{"formula": "hexagonal molybdenum ditelluride", "lab value": "volume = 24.96 Å³/atom (diffraction)", "xc": "LDA", "mean atomic volume [A^3/atom]": 24.2}
{"formula": "In2 Pb1", "sg": "Fm-3m", "xc": "PET-OMat-S (machine-learned potential)", "mean atomic volume [A^3/atom]": 34.2}
{"formula": "Cr1 La2 P4 Ru3", "sg": "P-4m2", "xc": "LDA+SOC", "net magnetization [μ_B/atom]": 0.24}
{"formula": "YAuO2", "sg": "P63/mmc", "xc": "PBE0", "theoretical lowest direct band-gap energy E_dir [eV]": 4.437}
{"formula": "Pt1 Ta7", "sg": "I4/mmm", "xc": "r²SCAN", "mean atomic volume [A^3/atom]": 17.6}
{"formula": "Bi4 La5 Sb1", "sg": "Immm", "xc": "PET-OMat-S (machine-learned potential)", "mean atomic volume [A^3/atom]": 36.6}
{"formula": "Si (silicon)", "sg": "Ia-3", "lab value": "Si (Fd-3m): highest zone-centre phonon = 520 cm⁻¹ (Raman scattering)", "xc": "LDA", "remark": "without LO-TO splitting", "top zone-centre optical mode [cm⁻¹]": 466}
{"formula": "Au2 Mg3 Zn1", "sg": "Cmmm", "case": "-3% strain applied along the [010] axis", "xc": "PBEsol", "mean atomic volume [A^3/atom]": 17.0}
{"formula": "In2Al4N3As3", "sg": "P3m1", "case": "+4.5% shear strain between [0001] and [1-100]", "xc": "rSCAN", "N(E) within ~0.4 eV of EF [states/eV per atom]": 0.071}
{"formula": "Cu2 O5 Y2", "sg": "P4_2/m", "xc": "optB88-vdW", "N(E) within ~0.4 eV of EF [states/eV per atom]": 0.340}
{"formula": "Ag1 Ca2 Cl6 Li1", "sg": "R3", "xc": "PBEsol", "mean atomic volume [A^3/atom]": 23.7}
{"formula": "O3 Rb1 Sn2 Tl1", "sg": "R-3m", "xc": "PBEsol", "electron band mass [mₑ]": 0.39}
{"formula": "TaNb3Pd2Si4", "sg": "Cm", "xc": "PET-OMat-S (machine-learned potential)", "min. optical phonon freq. at Γ (imag. as negative) [cm⁻¹]": 75.90}
{"formula": "Co2 Mn1 Ti1", "sg": "P4/mmm", "xc": "LDA", "net magnetization [μ_B/atom]": 1.05}
{"formula": "Cu3Au-type Ni3In", "case": "sheared by +1.5% between the [001] and [110] axes", "lab value": "unstrained Ni3In (P63/mmc): band gap = 0 eV (a metal, no gap)", "xc": "OFR2", "theoretical band gap [eV]": 0.00}
{"formula": "Cu2GeS3 (copper germanium sulfide)", "sg": "Cm", "xc": "r²SCAN", "N(E) within ~0.4 eV of EF [states/eV per atom]": 0.336}
{"formula": "Au2 Ca1 La1 Pb2", "sg": "P-3m1", "xc": "r²SCAN", "N(E) within ~0.2 eV of EF [states/eV per atom]": 0.405}
{"formula": "Mg3HgZn4S8", "sg": "P3m1", "xc": "HSE06", "mean atomic volume [A^3/atom]": 21.7}
{"formula": "Al1 La1 Ni1", "sg": "C2/m", "xc": "r²SCAN", "lattice parameter a [Å]": 11.40, "b lattice parameter [Å]": 4.348, "cell parameter along the c axis [Å]": 5.152, "density [g/cm^3]": 5.955, "average nearest-neighbor distance [Å]": 2.529, "angle between the a and c axes of the conventional cell [°]": 101.2}
{"formula": "Ta3AgAu", "sg": "Fmm2", "case": "Fmm2 order", "xc": "HSE06", "remark": "doubtful: it includes the strain energy of another functional's geometry", "E − E(I4mm ordering) [meV atom⁻¹]": -3.493}
{"formula": "Ag8CuSb3", "sg": "P3m1", "xc": "HISS", "remark": "doubtful", "N(E) within ~0.4 eV of EF [states/eV per atom]": 0.281}
{"formula": "Co3 Sn4", "sg": "R-3m", "xc": "r²SCAN", "mean atomic volume [A^3/atom]": 17.0}
{"formula": "Al2 Nb1 Rh2 W1", "sg": "Imm2", "case": "at the lattice parameters of NbWRu2Rh2", "xc": "PBEsol", "N(E) within ~0.2 eV of EF [states/eV per atom]": 0.920}
{"formula": "PbGe2Si5", "sg": "Pmm2", "case": "at 2 GPa", "xc": "r²SCAN", "lattice parameter a [Å]": 3.965, "b lattice parameter [Å]": 3.970, "cell parameter along the c axis [Å]": 11.30, "density [g/cm^3]": 4.601, "average nearest-neighbor distance [Å]": 2.408, "shortest Ge–neighbor distance in the first coordination shell [Å]": 2.394}